crystal  space group  system  theory  cell volume per atom [A^3/atom]  measured
NbNi₃  P6₃/mmc  -  SevenNet-l3i5 (machine-learned potential)  12  NbNi3 (Pmmn): volume = 12.44 Å³/atom (diffraction)
Li₄OBr₂  I4/mmm  +2% biaxial strain in the (110) plane  revTPSS  15  -